{"compound": "InAlPAs", "space_group": "#25", "method": "r2SCAN+D4", "atomic volume [Å3/atom]": 23.9}
{"compound": "dolomite CaMgC2O6", "space_group": "R-3", "system": "at 3 GPa", "method": "DFT (PBE)", "atomic volume [Å3/atom]": 10.8, "observed": "CaMgC2O6 (R-3) at ambient pressure: volume 10.67 Å³/atom (297 K, diffraction)"}
{"compound": "body-centered cubic Ba", "system": "ε_[111] = +2.4%, uniaxial", "method": "DFT (PBEsol)", "atomic volume [Å3/atom]": 59.4, "observed": "unstrained Ba (Im-3m): volume 63.44 Å³/atom (300 K, diffraction)"}
{"compound": "AlH3", "space_group": "R-3c", "system": "at 1.5 GPa", "method": "DFT (PBE)", "atomic volume [Å3/atom]": 8.3, "observed": "AlH3 (Pnnm) at ambient pressure: volume 9.52 Å³/atom (293 K, diffraction)"}
{"compound": "LuN", "space_group": "Fm-3m", "method": "PET-OMAD-S (machine-learned potential)", "atomic volume [Å3/atom]": 12.7, "observed": "volume 13.53 Å³/atom (diffraction)"}
{"compound": "rock-salt CaO", "space_group": "Fm-3m", "method": "rev-vdW-DF2", "atomic volume [Å3/atom]": 14.0, "observed": "volume 13.95 Å³/atom (298 K, diffraction)"}
{"compound": "cubic TiC", "method": "GFN1-xTB (tight binding)", "atomic volume [Å3/atom]": 9.8, "observed": "volume 10.13 Å³/atom (diffraction)"}
{"compound": "wurtzite CdS", "system": "under 3 GPa pressure", "method": "DFT-LDA", "atomic volume [Å3/atom]": 22.8, "observed": "CdS (P63mc) at ambient pressure: volume 25.12 Å³/atom (diffraction)"}
{"compound": "Hf3ZrNi4Sn4", "space_group": "P-43m", "method": "DFT (PBEsol)", "atomic volume [Å3/atom]": 18.4}
{"compound": "LaRu2Si2", "space_group": "I4/mmm", "method": "DFT (PBE)", "atomic volume [Å3/atom]": 18.0}
{"compound": "hcp Mg", "system": "ε_biax = +1.5% in the (0001) plane", "method": "PBE+D3", "atomic volume [Å3/atom]": 22.6, "observed": "unstrained Mg (P63/mmc): volume 23.24 Å³/atom (diffraction)"}
{"compound": "epsilon-TiH2", "space_group": "#139", "method": "DFT (PBEsol)", "atomic volume [Å3/atom]": 7.0, "observed": "volume 7.25 Å³/atom (diffraction)"}
{"compound": "Li", "space_group": "Im-3m", "system": "at 0.5 GPa", "method": "r2SCAN meta-GGA", "atomic volume [Å3/atom]": 20.3, "observed": "Li (Im-3m) at ambient pressure: volume 21.61 Å³/atom (293 K, diffraction)"}
{"compound": "W2RhAl5", "space_group": "#123", "method": "PET-OMat-S (machine-learned potential)", "atomic volume [Å3/atom]": 15.1}
{"compound": "Ag3Sn", "space_group": "P-3m1", "method": "DFT-LDA", "atomic volume [Å3/atom]": 18.3, "observed": "Ag3Sn (Pmmn): volume 18.49 Å³/atom (diffraction)"}
{"compound": "B2NP", "space_group": "#115", "method": "DFT-LDA", "atomic volume [Å3/atom]": 8.4}
{"compound": "Cd2C", "space_group": "Fm-3m", "method": "r2SCAN+rVV10", "atomic volume [Å3/atom]": 16.4}
{"compound": "RbLaO2", "space_group": "#166", "method": "DFT-LDA", "atomic volume [Å3/atom]": 18.7, "observed": "volume 19.82 Å³/atom (diffraction)"}
{"compound": "LiAlSi", "space_group": "F-43m", "system": "-1% biaxial strain in the (110) plane", "method": "DFT-LDA", "atomic volume [Å3/atom]": 16.6, "observed": "unstrained LiAlSi (F-43m): volume 17.38 Å³/atom (diffraction)"}
{"compound": "delafossite CuAlO2", "space_group": "#166", "method": "DFT-LDA", "atomic volume [Å3/atom]": 9.7, "observed": "volume 10.04 Å³/atom (diffraction)"}
{"compound": "MoSi2-type Ti2Pd", "system": "ε_biax = -0.75% in the (001) plane", "method": "revPBE", "atomic volume [Å3/atom]": 16.4, "observed": "unstrained Ti2Pd (I4/mmm): volume 16.00 Å³/atom (diffraction)"}
{"compound": "Föppl-structure LiO", "method": "DFT (PBE)", "atomic volume [Å3/atom]": 8.3, "observed": "volume 8.37 Å³/atom (diffraction)"}
{"compound": "D022 TaAl3", "system": "under 6 GPa pressure", "method": "rev-vdW-DF2", "atomic volume [Å3/atom]": 15.2, "observed": "TaAl3 (I4/mmm) at ambient pressure: volume 15.75 Å³/atom (293 K, diffraction)"}
{"compound": "wurtzite BN", "method": "PBE+D3", "atomic volume [Å3/atom]": 5.9, "observed": "BN (F-43m): volume 5.91 Å³/atom (diffraction)"}